* Mn1 Pd6 Ti1 in P4/mmm: r2SCAN meta-GGA magnetization M 0.57 μ_B/atom
* RhCo3Ag3Cu in P-4m2: LAK magnetization M 0.83 μ_B/atom
* S8 V1 W3 in P-6m2: r²SCAN+D3(BJ) magnetization M 0.08 μ_B/atom
* S1 Se1 U1 in Pnma, +0.5% uniaxial strain along [100]: rVV10 magnetization M 0.67 μ_B/atom; vs lab value: S1 Se1 U1 (Pnma): net moment = 0.363 μB/atom (at 2 K, by SQUID magnetometry, on a single crystal)
* Mo2 Te8 Ti1 V1 in Pmm2: BEEF-vdW magnetization M 0.06 μ_B/atom
* B1 Eu1 Pd3 in Pm-3m: PBEsol+SOC magnetization M 1.33 μ_B/atom
* Co3 Ni1 Pd2 Pt2 in I-4m2, -1.5% biaxial strain in the (100) plane: DFT (PBEsol) magnetization M 0.98 μ_B/atom
* Fe2 Ge1 Mn4 Si1 in P-4m2, -1.2% biaxial strain in the (001) plane: DFT (PBEsol) (remark: doubtful) magnetization M 0.51 μ_B/atom
* K3 Mo1 Te4 in I-43m: WC magnetization M 0.12 μ_B/atom
* Zr5Ir4Co in P4/mmm: vdW-DF magnetization M 0.06 μ_B/atom
* AmBr3 in P63/m: r2SCAN meta-GGA magnetization M 1.50 μ_B/atom
* Al2 Ir3 Mn1 in P-3m1, at 20 GPa: DFT-LDA magnetization M 0.67 μ_B/atom
* Cu1 O3 Pr1 in R-3c, +2.25% shear strain between [11-20] and [0001]: DFT (PBEsol) magnetization M 0.30 μ_B/atom
* Hf2 Mn2 N1 in Cmmm: DFT (PBEsol) magnetization M 0.64 μ_B/atom
* F4 Gd3 S2 in I4/mmm, +3% uniaxial strain along [001]: HSEsol magnetization M 2.34 μ_B/atom
* Co10 Nb1 W1 in P312, at 1.5 GPa: r2SCAN meta-GGA magnetization M 1.15 μ_B/atom
* Co1 Rh5 in Cmmm: DFT (PBEsol) magnetization M 0.31 μ_B/atom
* Ga5 Mn2 Sc1 in I4/mmm, spins alternating (100) planes: r2SCAN meta-GGA magnetization M 0.00 μ_B/atom
* Ga5 Ru1 U1 in P4/mmm: HSE06 hybrid DFT (remark: not the ground state; doubtful: the run may have ended in a false, metastable or unconverged electronic or spin state) magnetization M 0.31 μ_B/atom
* Ba1 Fe1 La2 S5 in I4/mcm, spins ferromagnetic: revM06 magnetization M 0.44 μ_B/atom
* Ba1 Cr1 F6 in Fm-3m, on the lattice of SrCrF6: DFT (PBEsol) magnetization M 0.25 μ_B/atom
* Fe1 Mn1 Ni5 Pt1 in Amm2, on the lattice of MnFeCoNi5: r²SCAN+rVV10 magnetization M 1.33 μ_B/atom
* Cr3 Cs1 K2 Te6 in C2/m, spins ferromagnetic: SCAN0 magnetization M 0.75 μ_B/atom
* Se3 Sn1 Te1 V1 in C2/m, on the lattice of VPtSe3Te: r²SCAN+rVV10 magnetization M 0.26 μ_B/atom